At the PBE0 level, Y3Sc2Al3O12 [Ia-3d] (on the r2SCAN structure) shows a computed bandgap energy of 6.86 eV. Measurements on it find a band gap of 6.0 eV (garnet, 298 K). At the r2SCAN0 level, YCo3B2 [#191] (remark: in its own antiferromagnetic order) shows a magnetic moment per atom of 0.00 μB/atom. At the optB88-vdW level, CoPdO2 delafossite shows an elastic stiffness c33 of 530 GPa, an elastic stiffness c44 of 57.9 GPa and an elastic stiffness c66 of 97.1 GPa. According to B3LYP, CsBi3Se5 [#62] (lattice parameters and atomic positions from r2SCAN+rVV10) has a computed direct gap Eg^dir of 1.99 eV. At the vdW-DF3-opt2 level, Ru shows a lattice constant a of 2.707 Å and a unit cell dimension c of 4.270 Å. As measured, Ru (P63/mmc) has a = 2.704, c = 4.278 Å (powder, X-ray diffraction). At the LDA level, double perovskite La2MgTiO6 shows a total (electronic + ionic) dielectric constant of 30.7. As measured, it has a static permittivity of 27.6 (complex perovskite, at microwave frequency). According to r2SCAN+rVV10, LiNiPO4 [#62] (remark: with HSE06's ε∞) has a highest Γ-point phonon frequency including LO-TO splitting of 1182 cm-1. At the rev-vdW-DF2 level, monoclinic Cu2SnS3 shows a lattice constant a of 6.671 Å, a length of lattice vector b of 11.552 Å, a unit cell dimension c of 6.702 Å and an angle β between lattice vectors a and c of 109.67 deg. Experimentally, it has a = 6.65, b = 11.53, c = 6.66 Å (powder, on the paper's own axes).